DFT results

1. RuCoGeSi(001) (space group P2<sub>1</sub>, #4), 9.4 Å thin film: PBEsol E<sub>vac</sub> − E<sub>F</sub> 4.70 eV
2. Pb, (0001) film, about 12 Å thick: PW91 E<sub>vac</sub> − E<sub>F</sub> 3.87 eV
3. LuAuGe(11-20) (space group P6<sub>3</sub>mc, #186), 8.9 Å thin film: r2SCAN E<sub>vac</sub> − E<sub>F</sub> 3.99 eV
4. hcp yttrium(11-20) (space group P6<sub>3</sub>/mmc, #194), 9.0 Å thin film: PBEsol E<sub>vac</sub> − E<sub>F</sub> 3.04 eV [experiment: Y (P63/mmc): work function 3.1 eV (photoelectric measurement)]
5. eta-Hf3N2 (space group R-3m), (11-20) surface, 8.0 Å film: PBE E<sub>vac</sub> − E<sub>F</sub> 3.27 eV
6. 1T-titanium diselenide, nanosheet, 1L: rSCAN E<sub>vac</sub> − E<sub>F</sub> 5.48 eV
7. AgCuS<sub>2</sub>(010) (space group P2<sub>1</sub>/c, #14), 7.2 Å thin film: PBE E<sub>vac</sub> − E<sub>F</sub> 5.21 eV
8. C14 HfAl<sub>2</sub>(10-10) (space group P6<sub>3</sub>/mmc, #194), 9.0 Å thin film: PBEsol E<sub>vac</sub> − E<sub>F</sub> 3.94 eV
9. VCrBr6, sheet: PBE E<sub>vac</sub> − E<sub>F</sub> 5.71 eV
10. ZrTiGe<sub>2</sub>(010) (space group Amm2, #38), 7.7 Å thin film: LDA E<sub>vac</sub> − E<sub>F</sub> 3.93 eV
11. CdFeCl<sub>4</sub> (space group C2/m, #12), nanosheet, N = 2 layers: PBE E<sub>vac</sub> − E<sub>F</sub> 5.31 eV
12. CoAgCu(11-20) (space group P3m1, #156), 5.3 Å thin film: r2SCAN (remark: not the ground state) E<sub>vac</sub> − E<sub>F</sub> 4.27 eV
13. Ti<sub>2</sub>NbCN<sub>2</sub>(010) (space group Imm2, #44), 8.6 Å thin film: r2SCAN E<sub>vac</sub> − E<sub>F</sub> 2.97 eV
14. Re<sub>3</sub>Ir(100) (space group I4/mmm, #139), 5.8 Å thin film: PBEsol E<sub>vac</sub> − E<sub>F</sub> 5.08 eV
15. carbon (space group R-3m, #166), nanosheet, N = 5 layers: r2SCAN E<sub>vac</sub> − E<sub>F</sub> 4.34 eV [experiment: C (P63/mmc): work function 4.8 eV (film, 7 layers, Kelvin probe force microscopy in ultra-high vacuum)]
16. WSe2, neutral W vacancy in a sheet, 36-atom cell: WC E<sub>vac</sub> − E<sub>F</sub> 4.92 eV